SbO(PO4) (C2/c): calculated and measured properties

Volume: measured: 12.35 Å³/atom (diffraction) | calculated: r2SCAN+rVV10 12.29 Å³/atom; r2SCAN meta-GGA 12.46 Å³/atom; DFT (PBEsol) 12.55 Å³/atom; SevenNet-l3i5 (machine-learned potential) 12.9 Å³/atom; DFT (PBE) 12.91 Å³/atom; PET-OMAD-S (machine-learned potential) 12.63 Å³/atom; HSE06 hybrid DFT 12.51 Å³/atom; DFT-LDA 12.17 Å³/atom